BiO6ScSr2 (space group I4/m) / PBEsol / lowest optical phonon frequency at Γ (imaginary shown as negative): -91.62 1/cm / average high-frequency dielectric constant: 4.882 / direction-averaged n(0): 2.210 / birefringence Δn (n_e − n_o): 0.032
Pd (space group Fm-3m), +1.6% uniaxial strain along [111], other dimensions held / r²SCAN-L / resistivity–mean free path product in the basal plane: 4.360 10⁻¹⁶ Ω m² / ρ_0λ along c: 5.063 10⁻¹⁶ Ω m² / ΔE vs. the undeformed cell: 1.882 meV per atom / uniaxial normal stress (compression negative): 3.615 GPa
O6PbSn2Sr (space group R3) / r2SCAN (remark: doubtful: the cell and its end members may not have kept one structure) / ΔH_mix relative to PbSnO3 (R-3) and SrSnO3 (R-3): 16.38 meV per atom
Y3LiAl2 (space group P4/mmm) / PBEsol / mean atomic volume: 23.4 Å³ per atom
Bi2In2S5O (space group P1) / PBEsol / mean atomic volume: 22.9 Å³ per atom
TaNb2Mo3 (space group Cmmm) / HSE06 (remark: without LO-TO splitting) / highest Γ-point phonon frequency: 257 1/cm
B8 BaO, -3% biaxial strain in the (11-20) plane / PBEsol / ΔE vs. the undeformed cell: 14.58 meV per atom / average in-plane stress (σ_xx + σ_yy)/2 (tensile > 0): -3.860 GPa
ordered Mg0.75Cd0.25S0.75Se0.25 (space group Cm) / PBEsol / mean atomic volume: 23.9 Å³ per atom
Ni2P2Zr (space group I4/mmm), +1% biaxial strain in the (100) plane, other dimensions held / r2SCAN (remark: without LO-TO splitting) / highest Γ-point phonon frequency: 408 1/cm
kesterite Ag2CdS4Sn / r²SCAN+rVV10 / electron band mass: 0.13 m₀
wurtzite BP / GW (G0W0 from HSE06) / theoretical direct gap E_g,dir: 3.986 eV [observed: BP (F-43m): smallest direct gap = 4.25 eV (film, photo- and electroreflectance)]
YGaF6 (space group Fm-3m), -1% biaxial strain in the (001) plane / HSE06 / theoretical energy gap: 9.11 eV
C2HfNb2 (space group Immm) / r2SCAN / E_f: -0.79 eV per atom
AlBGaN3 (space group Imm2) / PBEsol+D3(BJ)-ATM / polycrystalline longitudinal elastic wave velocity v_l: 9.746 km/s / aggregate shear-wave velocity V_S: 5.625 km/s / Debye temperature derived from elastic moduli: 895.0 K
Ta2CrRh9 (space group P-3m1) / BEEF-vdW / electronic density of states near the Fermi level (within about 0.4 eV): 0.924 states/eV per atom / spin polarization near the Fermi level: 22.87 % / largest atomic spin magnetic moment: 2.315 μB
baddeleyite-type NOTa / r2SCAN / min. NN distance for Ta: 2.012 angstrom
AuInZr (space group P63mc) / HSE06 / mean atomic volume: 20.9 Å³ per atom
Ga2NP (space group P4/mmm), +2.4% biaxial strain in the (001) plane, other dimensions held / r2SCAN (remark: doubtful) / lowest optical phonon frequency at Γ (imaginary shown as negative): -276.9 1/cm
Cu4Ga2NiPt5 (space group C2/m), at 12 GPa / HSE06 / mean atomic volume: 12.8 Å³ per atom
BiPSr2Zn (space group P21/m) / PBEsol / E_f: -0.83 eV per atom
ordered InSbS1.5Se1.5 (space group R3m) / LDA / theoretical direct gap E_g,dir: 1.028 eV
Ti2Pt2Ni2InAl (space group P-4m2), at 9 GPa / r²SCAN+SOC / mean atomic volume: 14.0 Å³ per atom
BeHg4STe4 (space group Imm2) / PBEsol / mean atomic volume: 29.7 Å³ per atom
Al4Ni3Pt (space group Cmmm) / PBEsol / lowest optical phonon frequency at Γ (imaginary shown as negative): 95.65 1/cm / electron-phonon coupling parameter: 0.370 / electron MFP at 300 K: 12.94 nm